Relaxed structures from a DFT study of Fe on Li's site in LiNbO3 (R3c)

They can include metastable forms and reference structures, such as a clean host or a free molecule. Learned potentials proposed many of the starting structures, and made any amorphous part.

A periodic cell (FeLi37Nb38O114, atomic moments summing to 3 μB), relaxed in r2SCAN:
190
Lattice="7.7065 10.3818 4.6279 12.8441 -1.4831 -4.6279 -5.1376 11.8649 -4.6279" pbc="T T T"
Fe 7.593 10.371 -9.052
O 8.587 11.713 -7.695
O 8.442 8.931 -7.622
O 6.101 10.447 -7.605
Li 5.128 8.88 -6.896
Li 10.311 8.9 -6.919
Li 7.712 13.359 -6.925
Nb 10.276 5.939 -6.237
Nb 2.59 10.401 -6.242
Nb 7.715 10.363 -6.208
Nb 10.273 14.843 -6.227
O 12.165 3.025 -5.36
O 9.282 4.574 -5.357
O 6.815 5.758 -5.353
O 11.955 5.752 -5.358
O 4.458 7.474 -5.353
O 1.573 9.034 -5.364
O 11.861 9.021 -5.356
O -0.901 10.216 -5.351
O 1.887 11.93 -5.358
O 12.163 11.929 -5.359
O 4.144 13.464 -5.365
O 9.288 13.471 -5.36
O 6.817 14.651 -5.361
O 11.952 14.66 -5.355
O 9.587 16.378 -5.359
O 11.85 17.914 -5.361
O 9.602 7.474 -5.35
O 6.729 9.002 -5.321
O 4.248 10.201 -5.341
O 9.407 10.214 -5.336
O 7.033 11.925 -5.346
Li 10.273 2.976 -4.619
Li 2.569 7.43 -4.622
Li 7.717 7.407 -4.601
Li 12.844 7.415 -4.614
Li 0.006 11.868 -4.617
Li 5.145 11.865 -4.625
Li 10.284 11.872 -4.607
Li 7.706 16.313 -4.615
Li 12.843 16.318 -4.615
Nb 10.289 0 -3.956
Nb 7.711 4.447 -3.92
Nb 12.847 4.453 -3.921
Nb 0.012 8.902 -3.929
Nb 5.146 8.897 -3.908
Nb 10.278 8.909 -3.914
Nb 2.574 13.348 -3.919
Nb 7.707 13.344 -3.92
Nb -2.534 13.378 -3.926
Nb 12.844 13.353 -3.918
Nb 10.273 17.804 -3.915
Nb 15.413 17.785 -3.927
O 8.589 -0.206 -3.056
O 3.565 3.095 -3.051
O 8.706 3.081 -3.05
O 5.82 1.539 -3.039
O 10.975 1.521 -3.047
O 13.844 3.089 -3.047
O 6.032 4.267 -3.038
O 11.171 4.265 -3.046
O 3.257 5.994 -3.045
O 8.393 5.986 -3.041
O 13.53 5.991 -3.042
O 0.998 7.54 -3.046
O 6.13 7.528 -3.029
O 11.274 7.538 -3.041
O -1.667 8.718 -3.045
O 3.463 8.72 -3.039
O 8.605 8.717 -3.036
O 13.736 8.724 -3.042
O 0.684 10.446 -3.045
O 5.826 10.438 -3.034
O 10.97 10.443 -3.032
O 16.095 10.444 -3.044
O -1.577 11.996 -3.04
O 3.563 11.985 -3.044
O 8.702 11.988 -3.04
O 13.831 11.989 -3.046
O 0.894 13.174 -3.047
O 6.031 13.172 -3.042
O 11.168 13.174 -3.043
O 16.303 13.169 -3.041
O -1.863 14.9 -3.039
O 3.256 14.888 -3.045
O 8.391 14.891 -3.046
O 13.533 14.896 -3.044
O 0.995 16.433 -3.043
O 6.131 16.432 -3.045
O 11.269 16.437 -3.045
O 16.413 16.423 -3.045
O 3.461 17.617 -3.047
O 8.597 17.621 -3.047
O 13.736 17.629 -3.046
O 10.966 19.327 -3.03
Li 7.724 1.474 -2.314
Li 0.003 5.945 -2.305
Li 5.14 5.929 -2.297
Li 10.281 5.932 -2.304
Li 15.408 5.931 -2.303
Li 2.57 10.383 -2.304
Li 7.712 10.382 -2.3
Li 12.847 10.386 -2.293
Li 0.014 14.836 -2.292
Li 5.14 14.832 -2.302
Li 10.275 14.834 -2.307
Li 15.416 14.832 -2.3
Li 7.71 19.283 -2.297
Nb 0.028 2.998 -1.635
Nb 5.144 2.971 -1.612
Nb 10.279 2.96 -1.611
Nb 2.571 7.421 -1.606
Nb 7.708 7.415 -1.602
Nb 12.842 7.42 -1.602
Nb 17.944 7.418 -1.633
Nb 0 11.87 -1.606
Nb 5.139 11.87 -1.605
Nb 10.278 11.867 -1.603
Nb 15.405 11.87 -1.602
Nb 2.573 16.316 -1.607
Nb 7.707 16.316 -1.609
Nb 12.85 16.32 -1.608
Nb 5.137 20.764 -1.609
O 17.278 8.975 -0.759
O 19.545 10.508 -0.781
O 1.813 0.028 -0.694
O 4.131 1.594 -0.744
O 1.696 2.79 -0.739
O 6.81 2.791 -0.727
O 4.453 4.504 -0.73
O 9.597 4.5 -0.732
O 6.716 6.049 -0.726
O 1.577 6.055 -0.734
O 11.854 6.052 -0.73
O 4.244 7.236 -0.728
O 9.385 7.233 -0.726
O 14.521 7.244 -0.727
O 1.883 8.96 -0.73
O 7.026 8.957 -0.731
O 12.154 8.956 -0.722
O 4.143 10.507 -0.729
O 9.282 10.504 -0.731
O 14.405 10.506 -0.731
O 1.679 11.693 -0.731
O 6.815 11.69 -0.73
O 11.948 11.692 -0.718
O 17.067 11.708 -0.709
O 4.452 13.41 -0.731
O 9.593 13.412 -0.731
O 14.719 13.415 -0.731
O 1.579 14.953 -0.73
O 6.715 14.955 -0.732
O 11.854 14.955 -0.733
O 4.249 16.141 -0.731
O 9.386 16.143 -0.732
O 1.88 17.853 -0.73
O 7.024 17.858 -0.733
O 4.129 19.401 -0.74
O 1.679 20.612 -0.75
Li 7.712 4.449 0.013
Li 2.572 4.46 0.012
Li 5.139 8.901 0.003
Li 10.271 8.9 0.014
Li 15.418 8.918 0.017
Li 2.57 13.354 0.015
Li 7.708 13.352 0.001
Li 12.843 13.351 0.013
Li 5.142 17.803 0.012
Nb 5.142 5.932 0.709
Nb 10.278 5.932 0.707
Nb 2.561 10.394 0.702
Nb 7.707 10.384 0.708
Nb 12.842 10.378 0.713
Nb 5.136 14.837 0.708
Nb 10.286 14.844 0.694
O 3.463 5.756 1.584
O 5.821 7.475 1.582
O 10.958 7.471 1.592
O 3.554 9.015 1.573
O 8.698 9.018 1.579
O 13.828 9.018 1.589
O 6.026 10.207 1.572
O 11.158 10.209 1.595
O 8.401 11.927 1.574
O 6.134 13.474 1.574
O 8.6 14.663 1.574
O 5.827 16.372 1.586
Li 7.718 7.413 2.311
Li 5.136 11.866 2.298
Li 10.28 11.892 2.287

A periodic cell (FeLi37Nb38O114, charge +2, atomic moments summing to 4.8 μB), relaxed in r2SCAN:
190
Lattice="7.7065 10.3818 4.6279 12.8441 -1.4831 -4.6279 -5.1376 11.8649 -4.6279" pbc="T T T"
Fe 7.707 10.384 -9.217
O 8.355 8.988 -7.78
O 6.177 10.516 -7.781
O 8.588 11.637 -7.782
Li 5.139 8.91 -6.971
Li 10.265 8.893 -6.97
Li 7.716 13.342 -6.968
Nb 10.293 5.93 -6.229
Nb 2.558 10.367 -6.229
Nb 7.707 10.382 -6.212
Nb 10.268 14.847 -6.229
O 12.16 3.012 -5.367
O 9.28 4.574 -5.364
O 6.809 5.747 -5.369
O 11.959 5.752 -5.358
O 4.453 7.474 -5.375
O 9.587 7.481 -5.388
O 1.569 9.014 -5.359
O 6.718 9.009 -5.393
O 11.851 9.018 -5.375
O -0.904 10.211 -5.365
O 4.253 10.204 -5.386
O 9.389 10.213 -5.392
O 1.89 11.923 -5.365
O 7.012 11.924 -5.393
O 12.169 11.922 -5.37
O 4.141 13.476 -5.37
O 9.278 13.461 -5.388
O 11.949 14.649 -5.363
O 6.814 14.654 -5.374
O 9.591 16.38 -5.359
O 11.863 17.924 -5.366
Li 10.276 2.984 -4.635
Li 2.568 7.413 -4.624
Li 7.708 7.409 -4.631
Li 12.848 7.416 -4.624
Li 0.015 11.856 -4.635
Li 5.131 11.868 -4.63
Li 10.282 11.87 -4.631
Li 7.705 16.317 -4.624
Li 12.83 16.307 -4.635
Nb 10.201 0.065 -3.957
Nb -2.474 13.379 -3.958
Nb 15.394 17.701 -3.957
Nb 12.854 4.45 -3.918
Nb 7.713 4.451 -3.93
Nb -0.004 8.889 -3.918
Nb 5.128 8.896 -3.93
Nb 10.282 8.891 -3.93
Nb 2.568 13.341 -3.929
Nb 7.709 13.357 -3.93
Nb 12.839 13.352 -3.93
Nb 10.27 17.805 -3.917
O 5.816 1.539 -3.054
O 10.967 1.541 -3.064
O 3.557 3.087 -3.059
O 8.702 3.082 -3.06
O 13.851 3.078 -3.058
O 11.171 4.265 -3.056
O 3.251 5.988 -3.055
O 8.391 5.987 -3.057
O 6.13 7.538 -3.065
O 11.272 7.533 -3.057
O -1.691 8.712 -3.059
O 3.457 8.717 -3.057
O 8.6 8.716 -3.069
O 13.739 8.718 -3.056
O 0.678 10.438 -3.056
O 5.819 10.439 -3.068
O 10.958 10.437 -3.065
O 16.098 10.435 -3.058
O -1.578 11.979 -3.065
O 3.559 11.986 -3.057
O 8.701 11.987 -3.068
O 0.888 13.168 -3.06
O 6.032 13.168 -3.065
O 11.17 13.17 -3.058
O 16.308 13.164 -3.055
O 8.391 14.893 -3.056
O 13.531 14.892 -3.059
O 0.995 16.439 -3.054
O 6.13 16.437 -3.055
O 11.27 16.44 -3.056
O 3.464 17.62 -3.059
O 13.731 17.623 -3.066
O 10.96 19.354 -3.058
O 8.592 -0.162 -3.045
O 6.025 4.262 -3.05
O 13.533 5.986 -3.047
O 0.988 7.534 -3.047
O 13.846 11.984 -3.049
O -1.866 14.885 -3.044
O 3.249 14.896 -3.05
O 16.394 16.42 -3.044
O 8.599 17.623 -3.048
Li 7.693 1.495 -2.298
Li 0 5.941 -2.314
Li 5.14 5.938 -2.314
Li 10.278 5.933 -2.32
Li 15.407 5.927 -2.313
Li 2.57 10.379 -2.319
Li 7.707 10.381 -2.33
Li 12.839 10.379 -2.315
Li 0.019 14.836 -2.298
Li 5.142 14.827 -2.315
Li 10.274 14.831 -2.32
Li 15.41 14.812 -2.298
Li 7.715 19.277 -2.314
Nb 0.039 3.018 -1.663
Nb 17.919 7.423 -1.662
Nb 5.163 20.704 -1.663
Nb 5.147 2.984 -1.635
Nb 10.278 2.969 -1.616
Nb 2.569 7.413 -1.612
Nb 7.705 7.418 -1.621
Nb 12.846 7.416 -1.612
Nb 0.001 11.86 -1.616
Nb 5.141 11.864 -1.621
Nb 10.273 11.862 -1.621
Nb 15.393 11.863 -1.635
Nb 2.579 16.298 -1.634
Nb 7.704 16.315 -1.612
Nb 12.84 16.315 -1.616
O 4.119 1.579 -0.765
O 7.022 8.96 -0.755
O 9.28 10.5 -0.754
O 6.817 11.686 -0.753
O 17.123 11.678 -0.763
O 1.877 17.889 -0.764
O 4.141 19.397 -0.75
O 1.787 0.027 -0.748
O 1.679 2.788 -0.746
O 6.8 2.786 -0.738
O 4.45 4.498 -0.736
O 9.588 4.51 -0.741
O 1.569 6.051 -0.742
O 6.707 6.057 -0.744
O 11.852 6.053 -0.741
O 4.242 7.235 -0.734
O 9.381 7.235 -0.743
O 14.525 7.233 -0.741
O 1.885 8.956 -0.741
O 12.165 8.956 -0.736
O 17.297 8.961 -0.75
O 19.632 10.432 -0.749
O 4.143 10.504 -0.744
O 14.43 10.503 -0.736
O 1.68 11.69 -0.74
O 11.951 11.679 -0.743
O 4.461 13.409 -0.744
O 9.595 13.406 -0.745
O 14.738 13.395 -0.739
O 11.851 14.947 -0.741
O 1.58 14.964 -0.739
O 6.712 14.955 -0.736
O 4.239 16.144 -0.734
O 9.382 16.137 -0.739
O 7.024 17.862 -0.742
O 1.699 20.686 -0.747
Li 2.568 4.466 0.004
Li 7.698 4.453 -0.006
Li 5.142 8.902 -0.02
Li 10.272 8.901 -0.021
Li 15.401 8.889 0.004
Li 7.707 13.344 -0.021
Li 12.846 13.339 -0.007
Li 2.577 13.355 -0.007
Li 5.152 17.791 0.003
Nb 5.14 5.937 0.7
Nb 10.269 5.913 0.679
Nb 2.556 10.396 0.679
Nb 7.707 10.381 0.68
Nb 12.839 10.381 0.699
Nb 5.14 14.826 0.7
Nb 10.296 14.835 0.678
O 3.464 5.749 1.58
O 5.826 7.478 1.583
O 10.961 7.473 1.573
O 3.561 9.017 1.573
O 8.698 9.017 1.559
O 13.838 9.023 1.58
O 6.029 10.204 1.558
O 11.161 10.202 1.581
O 8.393 11.922 1.559
O 6.133 13.462 1.582
O 8.598 14.652 1.572
O 5.817 16.37 1.58
Li 7.718 7.421 2.265
Li 5.14 11.853 2.265
Li 10.268 11.868 2.258

A periodic cell (FeLi37Nb38O114, charge +5, atomic moments summing to 2.1 μB), relaxed in r2SCAN:
190
Lattice="7.7065 10.3818 4.6279 12.8441 -1.4831 -4.6279 -5.1376 11.8649 -4.6279" pbc="T T T"
Fe 7.698 10.38 -9.086
O 8.325 9.063 -7.852
O 6.247 10.499 -7.855
O 8.529 11.582 -7.855
Li 5.128 8.903 -6.98
Li 10.273 8.89 -6.978
Li 7.695 13.355 -6.976
Nb 10.291 5.942 -6.229
Nb 2.562 10.358 -6.229
Nb 7.704 10.385 -6.174
Nb 10.242 14.848 -6.227
O 12.157 2.963 -5.358
O 9.257 4.586 -5.368
O 6.797 5.748 -5.368
O 11.946 5.736 -5.357
O 4.451 7.486 -5.366
O 9.58 7.496 -5.403
O 6.714 9.008 -5.396
O 11.846 9.013 -5.372
O 4.263 10.211 -5.388
O 9.395 10.222 -5.401
O 1.888 11.934 -5.384
O 6.997 11.936 -5.414
O 12.166 11.919 -5.369
O 4.127 13.488 -5.379
O 9.257 13.457 -5.384
O 11.937 14.634 -5.369
O 6.804 14.657 -5.376
O 9.598 16.385 -5.351
O 11.894 17.959 -5.355
O 1.563 9.028 -5.349
O -0.936 10.23 -5.348
Li 10.272 3.012 -4.66
Li 0.026 11.827 -4.656
Li 5.121 11.893 -4.715
Li 12.789 16.299 -4.661
Li 2.559 7.431 -4.622
Li 7.706 7.41 -4.627
Li 12.835 7.398 -4.623
Li 10.278 11.872 -4.639
Li 7.703 16.317 -4.622
Nb 10.173 0.112 -4.021
Nb -2.435 13.379 -4.013
Nb 2.486 13.398 -4.001
Nb 15.366 17.66 -4.009
Nb 12.845 4.445 -3.915
Nb 7.724 4.456 -3.936
Nb -0.014 8.883 -3.913
Nb 5.115 8.899 -3.924
Nb 10.287 8.881 -3.929
Nb 7.698 13.371 -3.925
Nb 12.819 13.373 -3.936
Nb 10.264 17.815 -3.916
O 5.794 1.533 -3.055
O 10.971 1.533 -3.069
O 3.551 3.099 -3.06
O 8.696 3.08 -3.071
O 13.852 3.073 -3.059
O 11.157 4.26 -3.068
O 11.27 7.529 -3.052
O 6.126 7.553 -3.064
O -1.706 8.702 -3.061
O 8.598 8.694 -3.084
O 0.652 10.45 -3.068
O 10.928 10.439 -3.059
O 16.073 10.434 -3.07
O -1.603 11.972 -3.066
O 3.501 11.972 -3.093
O 8.661 11.984 -3.058
O 0.863 13.18 -3.077
O 6.008 13.164 -3.079
O 11.15 13.17 -3.06
O 16.311 13.156 -3.059
O 13.52 14.897 -3.062
O 0.989 16.447 -3.055
O 11.274 16.452 -3.064
O 3.463 17.606 -3.059
O 13.73 17.644 -3.063
O 10.953 19.372 -3.06
O 8.629 -0.167 -3.044
O 6.013 4.263 -3.042
O 3.25 5.999 -3.045
O 8.376 5.982 -3.044
O 13.516 5.979 -3.042
O 0.984 7.543 -3.039
O 3.453 8.725 -3.047
O 13.719 8.724 -3.048
O 5.837 10.448 -3.04
O 13.833 11.989 -3.04
O -1.904 14.853 -3.034
O 3.237 14.884 -3.038
O 8.379 14.9 -3.049
O 6.127 16.439 -3.048
O 16.37 16.451 -3.039
O 8.603 17.628 -3.039
Li 7.748 10.311 -2.397
Li 7.682 1.491 -2.329
Li 10.273 5.935 -2.335
Li 15.375 5.92 -2.322
Li -0.001 5.958 -2.317
Li 5.15 5.968 -2.311
Li 2.491 10.338 -2.348
Li 12.798 10.379 -2.307
Li 5.157 14.828 -2.329
Li 10.263 14.85 -2.343
Li 15.405 14.806 -2.292
Li -0.004 14.853 -2.281
Li 7.728 19.264 -2.318
Nb 4.946 11.868 -1.767
Nb 0.076 3.035 -1.713
Nb 5.119 3.03 -1.681
Nb 17.866 7.45 -1.72
Nb 15.344 11.862 -1.653
Nb 5.173 20.653 -1.695
Nb 10.278 2.962 -1.628
Nb 2.565 7.409 -1.595
Nb 7.702 7.427 -1.619
Nb 12.839 7.413 -1.599
Nb -0.031 11.858 -1.624
Nb 10.26 11.886 -1.633
Nb 2.586 16.267 -1.649
Nb 7.693 16.324 -1.607
Nb 12.845 16.341 -1.624
O 4.092 1.559 -0.789
O 1.679 2.77 -0.756
O 7.022 8.994 -0.779
O 17.307 8.977 -0.763
O 4.132 10.507 -0.753
O 9.198 10.537 -0.779
O 1.67 11.689 -0.752
O 17.147 11.671 -0.796
O 4.469 13.392 -0.752
O 1.862 17.919 -0.787
O 6.784 2.795 -0.745
O 4.44 4.491 -0.717
O 9.582 4.511 -0.738
O 1.554 6.047 -0.743
O 6.687 6.077 -0.741
O 11.848 6.052 -0.728
O 4.234 7.242 -0.713
O 9.372 7.242 -0.734
O 14.528 7.229 -0.748
O 1.874 8.957 -0.737
O 12.152 8.95 -0.721
O 14.421 10.51 -0.717
O 11.916 11.661 -0.736
O 6.771 11.802 -0.7
O 9.592 13.424 -0.746
O 14.737 13.391 -0.74
O 1.569 14.971 -0.733
O 6.703 14.972 -0.722
O 11.848 14.959 -0.737
O 4.22 16.135 -0.718
O 9.373 16.148 -0.726
O 7.019 17.879 -0.747
O 4.127 19.399 -0.739
Li 5.153 8.938 -0.084
Li 10.258 8.906 -0.072
Li 2.548 4.485 0.014
Li 7.679 4.489 -0.031
Li 15.382 8.878 0.001
Li 12.842 13.326 -0.033
Li 2.56 13.361 0.004
Li 7.746 13.404 -0.045
Li 5.166 17.785 0.004
Nb 10.324 14.87 0.646
Nb 10.255 5.882 0.657
Nb 5.14 5.958 0.72
Nb 7.732 10.341 0.708
Nb 2.502 10.418 0.66
Nb 12.816 10.374 0.718
Nb 5.143 14.818 0.714
O 6.008 10.234 1.505
O 3.464 5.745 1.593
O 5.851 7.492 1.615
O 10.949 7.465 1.598
O 3.548 9.031 1.583
O 8.681 8.97 1.56
O 13.833 9.029 1.589
O 11.121 10.211 1.607
O 8.404 11.904 1.553
O 6.131 13.421 1.586
O 8.603 14.645 1.578
O 5.8 16.366 1.589
Li 7.727 7.365 2.214
Li 5.083 11.854 2.175
Li 10.28 11.897 2.19
O 6.893 8.991 3.923
O 9.315 10.373 3.932
O 6.898 11.777 3.929

A periodic cell (FeLi37Nb38O114, charge +4, atomic moments summing to 2.9 μB), relaxed in r2SCAN:
190
Lattice="7.7065 10.3818 4.6279 12.8441 -1.4831 -4.6279 -5.1376 11.8649 -4.6279" pbc="T T T"
Fe 7.707 10.381 -9.091
O 8.331 9.062 -7.861
O 6.252 10.5 -7.86
O 8.536 11.582 -7.86
Li 5.126 8.896 -6.979
Li 10.282 8.891 -6.98
Li 7.71 13.358 -6.979
Nb 10.297 5.94 -6.245
Nb 2.565 10.358 -6.245
Nb 7.706 10.381 -6.179
Nb 10.257 14.845 -6.245
O 12.158 2.97 -5.364
O 9.266 4.583 -5.382
O 6.803 5.74 -5.383
O 11.952 5.741 -5.368
O 4.451 7.477 -5.387
O 9.586 7.493 -5.408
O 1.565 9.026 -5.368
O 6.72 8.995 -5.411
O 11.851 9.014 -5.387
O -0.938 10.232 -5.365
O 4.266 10.198 -5.409
O 9.401 10.22 -5.412
O 1.906 11.931 -5.383
O 7 11.93 -5.412
O 12.178 11.92 -5.383
O 4.139 13.484 -5.383
O 9.268 13.453 -5.408
O 11.949 14.631 -5.383
O 6.819 14.654 -5.388
O 9.603 16.378 -5.367
O 11.899 17.943 -5.364
Li 10.278 3.013 -4.669
Li 0.039 11.838 -4.669
Li 12.801 16.293 -4.669
Li 2.561 7.42 -4.635
Li 7.709 7.402 -4.638
Li 12.844 7.407 -4.634
Li 5.125 11.869 -4.639
Li 10.285 11.873 -4.639
Li 7.713 16.318 -4.635
Nb 10.177 0.112 -4.027
Nb -2.422 13.375 -4.027
Nb 15.363 17.655 -4.027
Nb 12.852 4.446 -3.929
Nb 7.731 4.452 -3.949
Nb -0.008 8.893 -3.929
Nb 5.12 8.895 -3.936
Nb 10.286 8.884 -3.937
Nb 2.558 13.324 -3.949
Nb 7.712 13.364 -3.936
Nb 12.828 13.368 -3.949
Nb 10.273 17.805 -3.929
O 5.811 1.535 -3.066
O 10.984 1.534 -3.077
O 3.558 3.096 -3.077
O 8.706 3.077 -3.08
O 13.86 3.074 -3.074
O 6.022 4.261 -3.057
O 11.165 4.26 -3.076
O 3.249 5.992 -3.063
O 8.389 5.981 -3.067
O 13.524 5.977 -3.054
O 0.982 7.546 -3.054
O 6.134 7.541 -3.082
O 11.276 7.533 -3.064
O -1.699 8.707 -3.074
O 3.454 8.716 -3.065
O 8.601 8.715 -3.083
O 13.736 8.718 -3.063
O 0.676 10.447 -3.077
O 5.815 10.44 -3.083
O 10.953 10.44 -3.083
O 16.091 10.433 -3.077
O -1.594 11.967 -3.077
O 3.553 11.991 -3.066
O 8.703 11.99 -3.083
O 13.849 11.984 -3.058
O 0.881 13.169 -3.08
O 6.032 13.164 -3.082
O 11.176 13.175 -3.066
O 16.314 13.164 -3.065
O 3.248 14.9 -3.058
O 8.389 14.898 -3.065
O 13.532 14.899 -3.08
O 0.993 16.446 -3.066
O 6.133 16.436 -3.063
O 11.278 16.438 -3.077
O 3.47 17.618 -3.077
O 8.612 17.623 -3.054
O 13.73 17.643 -3.077
O 10.958 19.364 -3.075
O 8.633 -0.163 -3.048
O -1.89 14.851 -3.048
O 16.375 16.457 -3.048
Li 7.689 1.495 -2.303
Li 10.281 5.935 -2.348
Li 15.385 5.918 -2.335
Li 0.001 5.964 -2.335
Li 5.149 5.96 -2.328
Li 2.568 10.375 -2.347
Li 7.706 10.381 -2.344
Li 12.814 10.377 -2.328
Li 0.019 14.84 -2.303
Li 5.156 14.807 -2.328
Li 10.27 14.835 -2.348
Li 15.411 14.81 -2.303
Li 7.732 19.263 -2.335
Nb 0.08 3.045 -1.724
Nb 5.165 3.021 -1.67
Nb 17.873 7.445 -1.724
Nb 15.351 11.86 -1.67
Nb 2.604 16.262 -1.67
Nb 5.167 20.654 -1.725
Nb 10.29 2.954 -1.637
Nb 2.568 7.409 -1.617
Nb 7.704 7.423 -1.634
Nb 12.85 7.416 -1.617
Nb -0.017 11.857 -1.637
Nb 5.146 11.862 -1.635
Nb 10.269 11.858 -1.635
Nb 7.702 16.318 -1.617
Nb 12.847 16.332 -1.637
O 4.098 1.556 -0.803
O 1.682 2.773 -0.759
O 6.792 2.784 -0.75
O 9.591 4.503 -0.752
O 1.556 6.047 -0.76
O 6.696 6.063 -0.758
O 9.38 7.229 -0.759
O 14.536 7.223 -0.761
O 7.02 8.961 -0.77
O 17.308 8.969 -0.759
O 4.14 10.509 -0.758
O 9.28 10.497 -0.771
O 1.674 11.689 -0.752
O 6.82 11.687 -0.771
O 11.952 11.666 -0.758
O 17.153 11.669 -0.803
O 4.473 13.416 -0.758
O 9.6 13.407 -0.758
O 11.855 14.953 -0.751
O 1.868 17.919 -0.803
O 7.027 17.876 -0.761
O 4.128 19.404 -0.76
O 4.446 4.49 -0.731
O 11.859 6.052 -0.745
O 4.237 7.238 -0.732
O 12.164 8.949 -0.732
O 1.882 8.95 -0.745
O 14.439 10.504 -0.731
O 14.744 13.388 -0.75
O 1.584 14.973 -0.75
O 6.719 14.959 -0.731
O 9.379 16.143 -0.746
O 4.234 16.152 -0.732
Li 5.147 8.919 -0.08
Li 10.253 8.896 -0.081
Li 7.719 13.329 -0.082
Li 2.559 4.487 -0.007
Li 7.685 4.457 -0.038
Li 15.385 8.871 -0.007
Li 12.848 13.325 -0.038
Li 2.586 13.362 -0.038
Li 5.175 17.787 -0.008
Nb 10.262 5.875 0.639
Nb 2.526 10.42 0.639
Nb 10.329 14.848 0.639
Nb 5.148 5.948 0.7
Nb 7.706 10.381 0.67
Nb 12.824 10.383 0.7
Nb 5.145 14.813 0.7
O 8.693 9.005 1.531
O 6.021 10.216 1.531
O 8.405 11.925 1.531
O 3.468 5.741 1.573
O 5.85 7.485 1.602
O 10.955 7.467 1.572
O 3.558 9.026 1.573
O 13.844 9.032 1.573
O 11.143 10.224 1.603
O 6.125 13.438 1.603
O 8.606 14.653 1.573
O 5.807 16.372 1.572
Li 7.735 7.389 2.18
Li 5.1 11.853 2.178
Li 10.284 11.903 2.177
O 6.897 8.988 3.921
O 9.318 10.378 3.921
O 6.904 11.779 3.921
